Simulation summary

Q: What does r²SCAN+D3(BJ) give for Ag3CuCl2Br2 (space group R-3m) (P = 4 GPa)?
A: The calculated energy gap is 0.60 eV.

Task: estimate the rVV10 result for MnBr2 (space group C2/m) (+1.6% biaxial strain in the (001) plane, other dimensions held).
Answer: calculated energy gap 1.65 eV
In the lab, MnBr2 (P-3m1) shows a band gap of 5.1 eV (film, 2 layers, 1.7 K, scanning tunnelling spectroscopy).

Task: estimate the HSE06@PBE result for chalcopyrite silver gallium sulfide (+2% (001) biaxial strain, out-of-plane dimension fixed).
Answer: calculated energy gap 2.00 eV
Measurements on unstrained AgGaS2 (chalcopyrite, I-42d) find a band gap of 2.7 eV (298 K).

Task: estimate the GGA-PBEsol result for LiSrLaZr3O9 (space group P3m1).
Answer: calculated energy gap 3.22 eV